Computed values

Task: estimate the PBEsol result for Hf2 Ir1 Nb1 O8 (#35).
Answer: calculated electronic band gap 0.42 eV

In experiments on Al1 Ga2 N3 (alloy, P63mc), the band gap is 4.09 eV (film, photoluminescence peak).
Q: What does PBE give for Al1 Ga2 N3 (#164) (under 8 GPa)?
A: The calculated electronic band gap is 1.68 eV.

Task: estimate the PBE result for SnGeTe2 (Cm) (+3.6% shear strain between [001] and [010]).
Answer: calculated electronic band gap 0.00 eV

As measured, HfO2 (monoclinic, P21/c) has a band gap of 5.7 eV.
Task: estimate the HSE06@PBE result for anatase HfO2.
Answer: calculated electronic band gap 6.28 eV

Q: What does PBE give for L12 Ni3Fe (#221) ((001) plane strained biaxially by -3%)?
A: The calculated electronic band gap is 0.00 eV.

Task: estimate the PBEsol+D3(BJ) result for β-Ge3N4 (P63/m).
Answer: calculated electronic band gap 2.11 eV

Q: What does GW (G0W0@PBE) give for Br2 K1 Tl1 (#164)?
A: The calculated electronic band gap is 5.07 eV.

Task: estimate the HSE06 result for double perovskite Ba2ScNbO6.
Answer: calculated electronic band gap 4.22 eV

As measured, LaC2 (tI6 (CaC2 type), I4/mmm) at ambient pressure has a band gap of 0 eV (a metal, no gap).
Task: estimate the r²SCAN+D4 result for alpha-LaC2 (under 8 GPa).
Answer: calculated electronic band gap 0.00 eV

Q: What does LDA give for As2 S1 Te2 (#12) ((100) plane strained biaxially by -1.2%) (remark: doubtful: the gap is so narrow that the bands may be crossed or inverted)?
A: The calculated electronic band gap is 0.06 eV.

Q: What does r2SCAN give for a sheet of Sn2S3Se?
A: The calculated electronic band gap is 1.43 eV.

When Hf1 Se2 (1T) is measured, the band gap is 1.1 eV (indirect).
Q: What does PBEsol give for Hf1 Se2 (#137)?
A: The calculated electronic band gap is 0.00 eV.

Measurements on Pb0.5Sr0.5TiO3 (alloy) find an optical gap of 3.55 eV (film).
Q: What does HSE06 give for O6 Pb1 Sr1 Ti2 (#123) (lattice fixed to that of BaSrTi2O6)?
A: The calculated electronic band gap is 3.14 eV.

Q: What does PBEsol give for Ag3 Cd1 (#194) (+2% axial strain along [11-20] at fixed cross-section)?
A: The calculated electronic band gap is 0.00 eV.

Q: What does LDA give for ordered InGa0.5Al0.5O3 (#187)?
A: The calculated electronic band gap is 1.77 eV.

Q: What does PBEsol give for Al1 Co1 Ni1 Rh1 (#119)?
A: The calculated electronic band gap is 0.00 eV.

Q: What does SCAN give for Al4B2N3P3 (P3m1)?
A: The calculated electronic band gap is 0.00 eV.

Task: estimate the PBE result for Co1 Mg1 O2 (#8) (+1% (100) biaxial strain, out-of-plane dimension fixed) (remark: doubtful).
Answer: calculated electronic band gap 0.60 eV

Q: What does PBEsol give for Ag2 S6 Te1 V3 (#189) (-1.2% [1-100] uniaxial strain)?
A: The calculated electronic band gap is 0.00 eV.

Task: estimate the PBEsol result for witherite (BaCO3).
Answer: calculated electronic band gap 4.38 eV

Task: estimate the LDA result for Cs2AgScCl6 (P4/mmm).
Answer: calculated electronic band gap 0.00 eV

Task: estimate the LDA result for La4 O9 Y2 (#12) ((001) plane strained biaxially by +0.8%).
Answer: calculated electronic band gap 3.80 eV

Measurements on unstrained Mo6AgS8 (Chevrel, R-3) find a band gap of 0 eV (a metal, no gap).
Task: estimate the PBE result for Mo6AgS8 Chevrel phase (+1.5% axial strain along [1-100] at fixed cross-section).
Answer: calculated electronic band gap 0.00 eV

Task: estimate the PBE+D3(BJ) result for Cd2 Cl3 P3 Ti2 (#12) (under 1.5 GPa).
Answer: calculated electronic band gap 0.22 eV

Q: What does LDA give for Cl2 I2 Mn1 Ni1 (#8) (+2.4% [001] uniaxial strain)?
A: The calculated electronic band gap is 0.00 eV.

Task: estimate the r2SCAN result for In1 Li2 Ni1 (#216) ((111) plane strained biaxially by +2.4%).
Answer: calculated electronic band gap 0.00 eV

Q: What does optB88-vdW give for O6 Pb2 Sn1 Ti1 (#123)?
A: The calculated electronic band gap is 2.22 eV.

Q: What does r2SCAN give for Pb3 S2 Se4 Zn3 (#99)?
A: The calculated electronic band gap is 0.00 eV.

Task: estimate the AM05 result for Ge1 N4 Sn2 (#11) (+2% [001] uniaxial strain).
Answer: calculated electronic band gap 0.26 eV

Task: estimate the HSE06 result for HfZr3S8 (I-42m).
Answer: calculated electronic band gap 1.75 eV

Task: estimate the PBE result for KZnLaH6 (P3m1) (+1.5% shear strain between [0001] and [1-100]).
Answer: calculated electronic band gap 1.57 eV

Task: estimate the GW (G0W0@PBE) result for HfZrS2Se2 (Cm) (+2.25% uniaxial strain along [001], other dimensions held).
Answer: calculated electronic band gap 1.27 eV